Calculated properties

HfVMo2N2 (Amm2) by HISS -> atomic volume 12.3 Å³/atom
TaNb2Se6H3 (Cc) by rVV10 -> atomic volume 17.4 Å³/atom
TaNi4 (I4/m) by r2SCAN -> atomic volume 11.8 Å³/atom
Ru7Co (Fm-3m) by PET-OMat-S (machine-learned potential) -> atomic volume 13.4 Å³/atom
C16H11ClO (P1), +1.5% uniaxial strain along [010] by PET-OMat-S+D3(BJ) (machine-learned potential) -> atomic volume 10.0 Å³/atom; vs measured: unstrained C16H11ClO (P1): volume 10.22 Å³/atom (100 K, diffraction)
t-HfO2, +1.6% axial strain in the [110] direction by r2SCAN -> atomic volume 11.0 Å³/atom; vs measured: unstrained HfO2 (P21/c): volume 11.53 Å³/atom (diffraction)
Ge3Te4 (R-3m), P = 1 GPa by rev-vdW-DF2 -> atomic volume 27.0 Å³/atom
In8N4P2SbAs (Cm) by HSE06 -> atomic volume 21.3 Å³/atom
NaScS2 (P63/mmc) by TM -> atomic volume 20.0 Å³/atom
Sc5RhPd4 (P4/mmm), under biaxial strain of +1% in the (100) plane by MACE-MPA-0 (machine-learned potential) -> atomic volume 18.0 Å³/atom
CaTiP2O8 (C2/m) by r2SCAN -> atomic volume 12.2 Å³/atom
Sn5S2Se4Te4 (P3m1) by r²SCAN+D3(BJ) -> atomic volume 27.9 Å³/atom